PET-MAD-S 1.6 (machine-learned potential) gives ordered Ga0.6Al0.4N (space group I-4m2, No. 119) (+2% uniaxial strain along [100]) an average volume per atom of 11.1 Å³/atom.
rev-vdW-DF2 predicts that TlTaSe4 (space group P-6m2, No. 187) has an average volume per atom of 23.8 Å³/atom.
SevenNet-l3i5 (machine-learned potential) predicts that BaAg2O2 (space group P-3m1, No. 164) has an average volume per atom of 18.5 Å³/atom.
PBEsol predicts that In2GaAlSe6 (space group R3) has an average volume per atom of 23.1 Å³/atom.
PET-OMat-S (machine-learned potential) predicts that YScIn2N4 (space group Fmmm, No. 69) (+1.5% uniaxial strain along [010]) has an average volume per atom of 13.2 Å³/atom.
PET-OMat-S (machine-learned potential) predicts that Al3N2P (space group P3m1, No. 156) has an average volume per atom of 13.4 Å³/atom.
MACE-MPA-0 (machine-learned potential) gives ordered Sn0.5Si0.5O2 (space group Cc, No. 9) (remark: doubtful: it relaxed to a cell whose proportions differ from the given one's by over 8%) an average volume per atom of 18.5 Å³/atom.
MACE-MPA-0 (machine-learned potential) predicts that ordered Mg0.8Zn0.2O (space group I4/mmm, No. 139) has an average volume per atom of 9.8 Å³/atom.
PBEsol predicts that 3C-SiC has an average volume per atom of 10.3 Å³/atom. As measured, it has a volume of 10.35 Å³/atom (diffraction).
PBEsol gives Be2C (space group Fm-3m) an average volume per atom of 6.7 Å³/atom. Experiment gives it a volume of 6.77 Å³/atom (diffraction).
PBE gives Ta2Ti2CN (space group Pm, No. 6) an average volume per atom of 13.2 Å³/atom.
SevenNet-l3i5 (machine-learned potential) gives SrCaRu2O6 (space group I-42m, No. 121) an average volume per atom of 12.2 Å³/atom.